AcNaN<sub>2</sub>H<sub>2</sub> [C2/m, No. 12] | DFT-r2SCAN | atomic volume 14 Å^3/atom
Ti<sub>3</sub>FrO<sub>6</sub> [P2<sub>1</sub>/m, No. 11] | DFT-r2SCAN | atomic volume 15 Å^3/atom
PtNiCs<sub>4</sub>As<sub>4</sub> [C2/m, No. 12] | DFT-HSE06 | atomic volume 34 Å^3/atom
HfTa2N2 [R-3m] | DFT-r2SCAN | atomic volume 13 Å^3/atom
Bi<sub>8</sub>Mo<sub>4</sub>O<sub>25</sub> [P1, No. 1] | r²SCAN+rVV10 | atomic volume 15 Å^3/atom
lanthanum cuprate (La<sub>2</sub>CuO<sub>4</sub>) [Cmce, No. 64] | r²SCAN+U+rVV10 | atomic volume 14 Å^3/atom; vs experimental value: volume = 13.63 Å³/atom (diffraction)
Pt<sub>5</sub>ScTe<sub>2</sub> [I4/mmm, No. 139] | DFT-r2SCAN | atomic volume 20 Å^3/atom
perovskite calcium manganate [Pnma, No. 62] | DFT-r2SCAN | atomic volume 10 Å^3/atom
CoCeSi<sub>2</sub> [Cmcm, No. 63] | DFT-r2SCAN | atomic volume 17 Å^3/atom
Ba<sub>4</sub>Al<sub>6</sub>O<sub>14</sub> [R3m, No. 160] | DFT-r2SCAN | atomic volume 17 Å^3/atom
TiBeCs<sub>2</sub>S<sub>4</sub> [Fddd, No. 70] | DFT-r2SCAN | atomic volume 30 Å^3/atom
iron(II) molybdate [P-1] | r²SCAN+U+rVV10 | atomic volume 14 Å^3/atom
TiSr<sub>2</sub>GeO<sub>6</sub> [P4/mmm, No. 123] | DFT (LDA) | atomic volume 11 Å^3/atom
Al<sub>2</sub>Au<sub>7</sub>Re<sub>2</sub>Si<sub>2</sub> [I4/mmm, No. 139] | DFT-r2SCAN | atomic volume 16 Å^3/atom
ReBaO<sub>4</sub> [Cmcm, No. 63] | DFT-r2SCAN | atomic volume 15 Å^3/atom
Zn3GeO2N2 [Pmc21] | DFT-HSE06 | atomic volume 12 Å^3/atom
Al<sub>2</sub>Zn<sub>3</sub>Ca [P6<sub>3</sub>/mmc, No. 194] | DFT-r2SCAN | atomic volume 18 Å^3/atom
Hf<sub>3</sub>Y<sub>2</sub>Te<sub>2</sub> [I4/mmm, No. 139] | DFT-r2SCAN | atomic volume 26 Å^3/atom
Bi<sub>4</sub>LiNa<sub>3</sub>O<sub>12</sub> [P2<sub>1</sub>/m, No. 11] | r²SCAN+rVV10 | atomic volume 14 Å^3/atom
Na<sub>12</sub>V<sub>4</sub>O<sub>17</sub> [P1, No. 1] | DFT-r2SCAN | atomic volume 14 Å^3/atom
CaBa<sub>2</sub>O<sub>2</sub>I<sub>2</sub> [I4/mmm, No. 139] | DFT-r2SCAN | atomic volume 28 Å^3/atom
Cd<sub>30</sub>Hg<sub>4</sub>Te [P1, No. 1] | r²SCAN+rVV10 | atomic volume 22 Å^3/atom
In<sub>2</sub>Hf<sub>2</sub>N [P-3m1, No. 164] | DFT-r2SCAN | atomic volume 18 Å^3/atom
Cd<sub>2</sub>Co<sub>11</sub>Zr<sub>3</sub>B<sub>2</sub> [R-3m, No. 166] | DFT-r2SCAN | atomic volume 13 Å^3/atom